Calculated properties

At the r²SCAN+rVV10 level, magnesium selenite (space group Pnma, orthorhombic) shows a D_calc of 4.48 g/cm^3 and an atomisation energy per atom of 4.43 eV atom⁻¹.
At the r²SCAN+U level, NaBaWMoO6 (space group F-43m, cubic) shows a volume of 13.0 Å^3/atom.
At the r²SCAN+rVV10 level, Hf2Ni3Cu4Cd2Zn (space group Cmc2_1, orthorhombic) shows a shear modulus μ of 67.8 GPa and a Young's modulus of 178 GPa.
According to r2SCAN, Bi5Mn7O18 (space group P-1, triclinic) has a max. atomic moment of 3.28 Bohr magnetons, a saturation magnetic polarisation J_s of 0.00 T and an energy gain of the FM state over the most stable alternative spin configuration of -22 meV per magnetic atom.
At the r2SCAN level, AlGe5 (space group C2/m, monoclinic) shows a volume of 21.9 Å^3/atom.
At the r²SCAN+rVV10 level, NbWS5 (space group P6_3mc, hexagonal) shows a volume of 18.6 Å^3/atom.
At the PBEsol level, MnFeB2 (space group Pmmn, orthorhombic) shows a volume of 7.9 Å^3/atom.
At the r2SCAN level, NbCr2C2 (space group P-3m1, trigonal) shows an enthalpy of formation of -0.25 eV atom⁻¹.
According to r2SCAN, LiMgGaAlPbBi (space group Pm, monoclinic) has an enthalpy of formation of -0.19 eV atom⁻¹.
According to r²SCAN+DMFT at 600 K with a fixed double counting, awaruite (FeNi3) (double counting: fixed, bands: r2scan, kelvin: 600) has a relative DMFT spectral weight of the magnetic ions at the poorer gap edge (taken as 0 for no gap or a gap set by a wide band) of 0.00 % and a mean long-time local moment on iron in dynamical mean-field theory of 2.51 Bohr magnetons.
At the r2SCAN level, RbNaCoMnSe3 (space group P-1, triclinic) shows a D_calc of 4.08 g/cm^3, a formation energy with respect to competing phases of 37 meV atom⁻¹ and an atomisation energy per atom of 3.44 eV atom⁻¹.
According to r²SCAN+rVV10, PrZrCl7 (space group P-1, triclinic) has a volume of 28.8 Å^3/atom.
At the r²SCAN+rVV10 level, SbI2Cl (space group P-1, triclinic) shows a D_calc of 4.42 g/cm^3, a formation energy with respect to competing phases of 38 meV atom⁻¹ and an atomisation energy per atom of 2.33 eV atom⁻¹.
According to r2SCAN, K2NiF4-type Ca2SiO4 (space group I4/mmm) has an optical dielectric constant calculated with r2SCAN of 3.50.
At the r²SCAN+U level, ZnFeO2 (space group Cm, monoclinic) shows a net magnetization of 0.00 μB/atom.
At the r2SCAN level, Ni2SbTe (space group P-6m2, hexagonal) shows a net magnetization of 0.00 μB/atom.
According to r2SCAN, SrNb2O5 (space group P2/m, monoclinic) (without spin polarization) has a volume of 13.2 Å^3/atom.
At the r²SCAN+rVV10 level, InNbF8 (space group I4/m, tetragonal) shows an enthalpy of formation of -2.95 eV atom⁻¹.
At the r2SCAN level, TmFe2Te4 (space group P-3m1, trigonal) (remark: 4f moments left out) shows a max. atomic moment of 3.42 Bohr magnetons, a saturation magnetic polarisation J_s of 0.00 T, an abs(P(E_F)) of 0.00 % and an energy gain of the FM state over the most stable alternative spin configuration of -244 meV per magnetic atom.
At the r²SCAN+rVV10 level, Cd2AsSe4F (space group P1, triclinic) shows a D_calc of 5.13 g/cm^3, a formation energy with respect to competing phases of 87 meV atom⁻¹, an atomisation energy per atom of 2.88 eV atom⁻¹ and a total DOS at the Fermi energy of 0.00 per eV per atom.
At the r²SCAN+rVV10 level, Y2Ni2S5 (space group Pnma, orthorhombic) shows a D_calc of 4.72 g/cm^3, a formation energy with respect to competing phases of 76 meV atom⁻¹ and an atomisation energy per atom of 5.26 eV atom⁻¹.
At the HSE06 level, Rb2CuPd2S4 (space group Fmmm, orthorhombic) shows a theoretical band gap of 1.47 eV.
At the r2SCAN level, CuBO2 (space group I-4) shows a volume of 12.4 Å^3/atom.
At the r2SCAN level, rock salt cerium(III) nitride shows a bulk modulus B_0 of 123 GPa. As measured, it has a bulk modulus of 135.2 GPa (powder, angle-dispersive synchrotron XRD in diamond anvil cell).
According to r2SCAN, Ca2Fe3O7 (space group P2_1, monoclinic) has a volume of 12.8 Å^3/atom.
According to r²SCAN+rVV10, Co3TiS5 (space group C2/m, monoclinic) (remark: the magnetic order is undecided) has a net magnetization of 0.06 μB/atom.
At the BEEF-vdW level, Ta2RhZn (space group P4/nmm, tetragonal) (compare: mixture) shows an E_f (BEEF-vdW) of -0.330 eV atom⁻¹, a σ(ΔE_f) over the BEEF-vdW ensemble of 0.020 eV atom⁻¹, a spread in the energy relative to the mixture of competing phases of 38 meV atom⁻¹ and an ensemble fraction with E < E(competing-phase mixture) of 63 %.
According to r2SCAN, Ta2NbO8 (space group C2/m, monoclinic) has a shear modulus μ of 67 GPa and a Young's modulus of 180 GPa.
At the r2SCAN level, GeRuO3 (space group Cm, monoclinic) shows a max. atomic moment of 0.97 Bohr magnetons, a saturation magnetic polarisation J_s of 0.01 T and an abs(P(E_F)) of 3 %.
According to r2SCAN, Mn3GeB (space group Pm-3m, cubic) has a volume of 13.8 Å^3/atom.
At the r2SCAN level, MnPd5Pt3 (space group P31m, trigonal) shows a D_calc of 14.43 g/cm^3, a formation energy with respect to competing phases of 15 meV atom⁻¹, an atomisation energy per atom of 4.73 eV atom⁻¹ and a total DOS at the Fermi energy of 1.12 per eV per atom.
According to r2SCAN, W4CrFePtCu (space group P4/nmm, tetragonal) has a D_calc of 15.68 g/cm^3, a formation energy with respect to competing phases of 128 meV atom⁻¹, an atomisation energy per atom of 6.19 eV atom⁻¹ and a total DOS at the Fermi energy of 0.52 per eV per atom.